Computed values

Compound  Symmetry  Case  Method  Remark  Result  experimental value
CrNbO4  Cmmm  -  revPBE  -  electronic DOS in a window of about ±0.2 eV centered on the Fermi energy 0.150 states/eV per atom; spin polarization ratio near the Fermi energy 94.75 %; max. atomic spin moment m<sub>s</sub> 2.779 Bohr magnetons  -
β-Mg2P2O7  C2/m  -  GGA-PBEsol  -  minimum first-shell coordination distance d<sub>min</sub> of P 1.530 Å; maximum first-shell bond length around phosphorus 1.579 Å  -
PbSrF<sub>4</sub>  P4/mmm  -  PW91  -  E<sub>f</sub> -3.17 eV/atom  -
Pt<sub>5</sub>B  I4/mmm  -  PET-OMat-S (machine-learned potential)  -  frequency of the lowest Γ-point optical mode (negative values denote imaginary frequencies) 20.26 cm^-1  -
GaZn<sub>3</sub>Ni<sub>3</sub>Sb  Amm2  -  LAK  doubtful: it includes the strain energy of another functional's geometry  E<sub>f</sub> 0.04 eV/atom  -
SnTi<sub>2</sub>MnO<sub>6</sub>  R3  under biaxial strain of +1.5% in the (0001) plane  GGA-PBEsol  -  directionally averaged hole effective mass (harmonic mean) 2.837 mₑ; max. atomic spin moment m<sub>s</sub> 4.337 Bohr magnetons; strain energy 4.526 meV atom⁻¹; average of the two in-plane principal stresses (tension taken as positive) 4.397 GPa  -
Ni<sub>3</sub>La  R-3m  ε_[1-100] = +2%, uniaxial  GGA-PBEsol  -  strain energy 1.967 meV atom⁻¹; σ (uniaxial, tension positive) 2.178 GPa  -
ZnCaRb<sub>2</sub>F<sub>6</sub>  P4/mmm  -  PET-MAD-S 1.6+D3(BJ) (machine-learned potential)  -  G<sub>VRH</sub> 32.43 GPa; Hill-averaged Young's modulus 83.39 GPa; elastic constant C<sub>11</sub> 123.5 GPa; elastic constant C<sub>12</sub> 31.21 GPa; elastic constant C<sub>13</sub> 35.50 GPa; elastic constant C<sub>33</sub> 132.2 GPa  -
A-type yttria  -  under biaxial strain of +3% in the (11-20) plane  GGA-PBEsol  -  strain energy 14.23 meV atom⁻¹; average of the two in-plane principal stresses (tension taken as positive) 5.822 GPa  -
Ga<sub>3</sub>InSe<sub>4</sub>  P3m1  -  PBE+D3(BJ)  -  unit cell dimension a 3.834 Å; unit-cell edge length c 16.05 Å; volumetric mass density 5.200 g/cc; average nearest-neighbour interatomic distance 2.514 Å  -
Al<sub>2</sub>InAs<sub>2</sub>Sb  Cm  -  MACE-MPA-0+D3(BJ) (machine-learned potential)  -  bulk modulus K 66 GPa  -
B2 SiCo  -  -  GGA-PBEsol  -  cell volume per atom 10.5 Å^3/atom  -
VHf<sub>2</sub>Se<sub>6</sub>  -  2D form, under an in-plane biaxial strain of -1%  GGA-PBE  -  average nearest-neighbour interatomic distance 2.597 Å; thickness excluding van der Waals radii 3.256 Å; minimum first-shell coordination distance d<sub>min</sub> of V 2.552 Å; maximum first-shell bond length around vanadium 2.560 Å  -
HgCdCl<sub>4</sub>  P-4m2  -  r²SCAN+D3(BJ)  doubtful  directionally averaged hole effective mass (harmonic mean) 1.009 mₑ  -
L10 CuNi  P4/mmm  -  GGA-PBE  -  volumetric mass density 8.939 g/cc; average nearest-neighbour interatomic distance 2.509 Å; unit cell dimension a 2.509 Å; unit-cell edge length c 3.607 Å; ⟨d⟩ from the Ni site to its 12 NNs 2.523 Å  -
Ca<sub>2</sub>N (dicalcium nitride)  R-3m  -  PBE+D3(BJ)  -  electronic DOS in a window of about ±0.2 eV centered on the Fermi energy 0.314 states/eV per atom; Fermi-surface average of v<sub>F</sub> 4.412 10⁵ m/s; direction-averaged Drude plasma frequency 2.666 eV; in-plane Drude plasma frequency 3.186 eV; ω<sub>p</sub> ∥ c 1.008 eV; direction-averaged resistivity scaling figure of merit (ρ<sub>0λ</sub>) 30.98 10⁻¹⁶ Ω m²  plasma energy = 2.78 eV (Drude-Lorentz fit to reflectivity)